[PBE0] ordered GeSe0.25S0.75 in R3m: calculated E_gap = 1.39 eV
[GGA-PBEsol] HfZrTiN3 in P3m1, (0001) in-plane biaxial strain of -0.8%: mean atomic volume = 10.8 A^3/atom
[GGA-PBE] LuYO3 in P3m1: calculated direct gap Eg,dir = 4.262 eV
[rVV10] ordered Sc0.25Ga0.25Al0.5N in P-42m: hole effective mass mh* harmonically averaged over directions = 2.386 m_e
[SevenNet-l3i5 (machine-learned potential)] MnP-type NiSi in Pnma, (001) in-plane biaxial strain of -1.5%: mean atomic volume = 12.1 A^3/atom; vs experiment: unstrained NiSi (Pnma): volume = 12.10 Å³/atom (diffraction)
[GFN1-xTB (tight binding)] Ti2CN in P4/mmm, -1.6% [100] uniaxial strain: E(ε) − E(0) = 2.410 meV atom⁻¹, uniaxial stress (tension positive) = -5.332 GPa
[GGA-PBEsol] ordered Cd0.25Zn0.75S0.875Se0.125 in P3m1, (0001) in-plane biaxial strain of -0.8%: E(ε) − E(0) = 1.337 meV atom⁻¹
[GGA-PBEsol] spinel MgIn2O4 in Fd-3m: mean atomic volume = 12.8 A^3/atom
[GGA-PBE] FeCoB in Ima2, (001) in-plane biaxial strain of -1%: magnetic moment = 1.03 μ_B/atom
[PET-OMAD-S (machine-learned potential)] Hf2Rh3Zn3 in P4mm, (001) in-plane biaxial strain of +1.5%: mean atomic volume = 15.5 A^3/atom
[GGA-PBE] cubic perovskite CaSnO3 in Pm-3m: calculated direct gap Eg,dir = 2.328 eV
[GGA-PBEsol] CsScCl4 in R-3m: formation energy from the elements = -2.00 eV/atom
[GGA-PBEsol] ordered AlP0.5As0.5 in R3m, (0001) in-plane biaxial strain of -1.5%: lowest q = 0 optical phonon frequency ν_opt (minus sign if imaginary) = 83.18 cm^-1, average electronic part of the relative permittivity = 8.852
[r²SCAN] MoReS2Se2 in P-6m2, (0001) in-plane biaxial strain of +3.6%: calculated E_gap = 0.00 eV
[DFT-LDA] Mn3FeNi12 in P4/mmm, +3% biaxial strain in the (001) plane: N(E) within ~0.4 eV of EF = 1.069 states/eV per atom, spin polarization around the Fermi energy = 8.29 %, max. atomic spin moment ms = 2.874 Bohr magnetons, E(ε) − E(0) = 14.41 meV atom⁻¹, average in-plane stress (σxx + σyy)/2 (tensile > 0) = 6.999 GPa
[GGA-PBE] 1T-TaSe2 in P-3m1: N(E) within ~0.2 eV of EF = 0.551 states/eV per atom
[MACE-MPA-0+D3(BJ) (machine-learned potential)] ordered In0.6Ga0.2Al0.2N in R3m: lowest q = 0 optical phonon frequency ν_opt (minus sign if imaginary) = 52.65 cm^-1
[GGA-PBEsol] Mn6IrPd in P-6m2, +0.8% uniaxial strain along [0001]: N(E) within ~0.2 eV of EF = 0.775 states/eV per atom
[PBE0] GaS, two-dimensional crystal, under an in-plane biaxial strain of +1.2%: calculated E_gap = 3.56 eV
[GGA-PBE] ordered Ga0.2Al0.8P in Imm2, -0.5% [010] uniaxial strain: calculated direct gap Eg,dir = 1.684 eV
[revPBE] B8 MgTe, (10-10) in-plane biaxial strain of +2%: ε(0) = 25.3; vs experiment: unstrained MgTe (β, wurtzite, P63mc): static permittivity = 6.1
[GGA-PBEsol] monoclinic Nb6C5, +2.4% biaxial strain parallel to (001), zero out-of-plane strain (remark: doubtful): E(ε) − E(0) = 23.09 meV atom⁻¹
[PET-OMat-S (machine-learned potential)] WGe in P-6m2: formation energy from the elements = 0.24 eV/atom
[GGA-PBEsol] AuIn3 in C2/m, (001) in-plane biaxial strain of -2.25%: longest In–neighbour distance in the first coordination sphere = 3.495 Å, lattice strain Δd/d0 of the (001) planes = 2.258 %
[GGA-PBEsol] ordered In0.2Ga0.4Al0.4P in R3m, lattice parameters set to InGa2Al2As5 values: hole effective mass mh* harmonically averaged over directions = 0.214 m_e
[r²SCAN] IrNi3Si8 in P4/mmm: N(E) within ~0.4 eV of EF = 0.169 states/eV per atom
[GGA-PBEsol] Ca2YCP in P4/mmm: N(E) within ~0.2 eV of EF = 0.166 states/eV per atom
[rev-vdW-DF2] TiPdSi4 in F222, pressurized to 20 GPa: mean atomic volume = 12.9 A^3/atom
[B3LYP] TiSi3O8 in P-4m2: calculated E_gap = 6.28 eV
[PET-OMAD-S (machine-learned potential)] MgGeN2 in R3m: elastic modulus C44 = 49.65 GPa
[RPBE] SnPtTe4, sheet, +2.4% biaxial strain in its plane: VBM depth below vacuum = 4.97 eV
[GGA-PBE] CaPbZr2O6 in I-42m, on the lattice of SrPbZr2O6: calculated E_gap = 3.28 eV